HSE run on Sb2Te3 [P-3m1], (01-13) surface, ending in Te over Sb, from the bulk band edges finished: ionization potential = 4.69 eV
HSE run on Hg3ZrS2Cl6 [P21/c], (001) surface, ending in Hg over SCl, from the bulk band edges finished: ionization potential = 7.68 eV
r²SCAN+rVV10 run on orthorhombic CdHgS2 [Pna2_1, #33], (010)-oriented surface, CdHgS2 termination above CdHgS2, from the bulk band edges finished: ionization potential = 5.88 eV
HSE run on half-Heusler ScAuSn [F-43m], (100) surface, ending in half a plane of Au over ScSn, from the bulk band edges finished: ionization potential = 4.05 eV
HSE run on serrabrancaite (MnPO4·H2O), (111)-oriented surface, O termination above O, from the bulk band edges finished: ionization potential = 9.16 eV
HSE run on tetragonal MgAg2GeS4 [I-4, #82], (110)-oriented surface, a half-occupied layer of AgMg termination above S, from the bulk band edges finished: ionization potential = 6.97 eV
r²SCAN run on tetragonal BaC4O4 [I4/mcm, #140], (310)-oriented surface, O (out of CO2) termination above a half-occupied layer of Ba, CO (out of CO2) and C, from the bulk band edges finished: ionization potential = 5.15 eV
r²SCAN run on double perovskite TaAlSr2O6 [Fm-3m, #225], (311)-oriented surface, a half-occupied layer of Ta termination above SrO3, from the bulk band edges finished: ionization potential = 5.86 eV
r²SCAN+rVV10 run on cubic Al4Sb3As [P-43m, #215], (210)-oriented surface, a half-occupied layer of SbAs termination above Al, from the bulk band edges finished: ionization potential = 5.35 eV
r²SCAN run on cotunnite-type BaF2, (001)-oriented surface, F termination above Ba, from the bulk band edges finished: ionization potential = 6.97 eV
HSE run on AgMg2InSe4 [I-42m], (001) surface, ending in half a plane of Mg over 2 Se, from the bulk band edges finished: ionization potential = 7.36 eV
HSE run on rhombohedral SnGeO3 [R-3, #148], (0001)-oriented surface, Sn termination above 3 O, from the bulk band edges finished: ionization potential = 5.11 eV
r²SCAN+U run on triclinic FeNa4O4 [P-1, #2], (001)-oriented surface, Na termination above O, from the bulk band edges finished: ionization potential = 3.87 eV
HSE run on orthorhombic MoSr2O4 [Pbca, #61], (100)-oriented surface, a half-occupied layer of O termination above Sr2MoO2, from the bulk band edges finished: ionization potential = 3.64 eV
HSE run on orthorhombic Pr(HPO3)(H2PO2)·2H2O [P2_12_12_1, #19], (001)-oriented surface, H termination above H and H, from the bulk band edges (remark: 4f levels left out) finished: ionization potential = 7.28 eV
r²SCAN run on triclinic CuB2S4O16 [P-1, #2], (110)-oriented surface, O termination above O, SO (out of SO2), O (out of SO2), O, B, S and 2 O, from the bulk band edges finished: ionization potential = 9.32 eV
r²SCAN+rVV10 run on tetragonal BiSr4SbO [I4mm, #107], (110)-oriented surface, a half-occupied layer of Sr termination above Sr2BiSbO, from the bulk band edges finished: ionization potential = 2.51 eV
HSE run on chalcopyrite MgSiAs2, (101)-oriented surface, a half-occupied layer of As termination above Mg, from the bulk band edges finished: ionization potential = 4.97 eV
r²SCAN run on BaAgSeF [P4/nmm], (102) surface, ending in AgF over Se, from the bulk band edges finished: ionization potential = 4.23 eV
r²SCAN run on cubic WZnBa2O6 [Fm-3m, #225], (110)-oriented surface, 2 O termination above Ba2ZnWO2, from the bulk band edges finished: ionization potential = 6.32 eV
r²SCAN run on 3R β-CuSCN [R3m, #160], (10-10)-oriented surface, CuSCN termination above CuSCN, from the bulk band edges finished: ionization potential = 5.00 eV [experiment: CuSCN (3-layer polytype, R3m): ionisation energy 5.72 eV (film, nanostructure, synchrotron photoemission)]
r²SCAN+rVV10 run on monoclinic Ag2GeTe3 [Cc, #9], (11-1)-oriented surface, a half-occupied layer of Ag termination above Ag and Te, from the bulk band edges finished: ionization potential = 5.33 eV
HSE run on monoclinic Al2KBr7 [P2_1/c, #14], (001)-oriented surface, Al termination above Br, from the bulk band edges finished: ionization potential = 7.87 eV
HSE run on tetragonal SnGe2Si [I-42d, #122], (101)-oriented surface, Sn termination above Ge, from the bulk band edges finished: ionization potential = 4.43 eV